First-principles data

When PtRhSi (Pnma) is calculated with r²SCAN, the calculated band gap is 0.00 eV. We ran PBE on Ag3CaMn4O12 (Im-3) and found that its calculated band gap is 0.00 eV. We ran r2SCAN+rVV10 on HgPrTlTe$_{3}$ (Cmcm) (remark: 4f levels left out) and found that its calculated band gap is 1.29 eV. When CrMnGeO$_{6}$ (C2/m) is calculated with r2SCAN+U, the calculated band gap is 0.76 eV. We ran r²SCAN on TcMgGe$_{4}$ (I4/mcm) and found that its calculated band gap is 0.00 eV. When AlScCs$_{2}$S$_{4}$ (I$\bar{4}$) is calculated with r2SCAN+rVV10, the calculated band gap is 3.10 eV. We ran PBE on MoO2 (R3m) and found that its calculated band gap is 0.79 eV. We ran HSEsol on MgBeTe2 (I-42d) and found that its calculated band gap is 2.71 eV. When AlKRb$_{2}$F$_{6}$ (Fm$\bar{3}$m) is calculated with HSE06, the calculated band gap is 8.72 eV. When KCuCoS3 (Cmcm) is calculated with PBE, the calculated band gap is 0.00 eV. We ran HSE06 on Cd$_{2}$LiCsS$_{3}$ (Pmm2) and found that its calculated band gap is 2.21 eV. When Li$_{6}$NBr$_{3}$ (Fm$\bar{3}$m) is calculated with HSE06, the calculated band gap is 3.41 eV. We ran r2SCAN+rVV10 on ZrPd$_{2}$O$_{6}$ (P$\bar{3}$1m) and found that its calculated band gap is 1.54 eV. When PbRb$_{2}$F$_{6}$ (Fm$\bar{3}$m) is calculated with HSE06, the calculated band gap is 5.63 eV. When MgRbI$_{2}$Br (P4/mbm) is calculated with r²SCAN, the calculated band gap is 2.38 eV. We ran HSE06 on WTiK$_{2}$O$_{6}$ (P4mm) and found that its calculated band gap is 2.95 eV. When Rb3Ag3Sb2 (R-3m) is calculated with HSE06, the calculated band gap is 1.85 eV. When Cu$_{2}$SrP$_{4}$ (I4/mmm) is calculated with HSE06, the calculated band gap is 0.00 eV. We ran HSE06 on AuLaKSb (F$\bar{4}$3m) and found that its calculated band gap is 0.70 eV. When delafossite AlAgO$_{2}$ (R$\bar{3}$m) is calculated with TASK, the calculated band gap is 2.38 eV. In experiments on it, the optical gap is 3.6 eV (powder, diffuse reflectance). When Li$_{4}$CO$_{4}$ (Cmcm) is calculated with r²SCAN, the calculated band gap is 6.60 eV. When Na$_{2}$RbBO$_{3}$ (Pmmn) is calculated with PBE, the calculated band gap is 2.94 eV. We ran HSE06 on HfCaLi$_{2}$F$_{8}$ (I$\bar{4}$) and found that its calculated band gap is 9.46 eV. We ran HSE06 on AlGaB$_{2}$O$_{6}$ (C2/c) and found that its calculated band gap is 6.96 eV.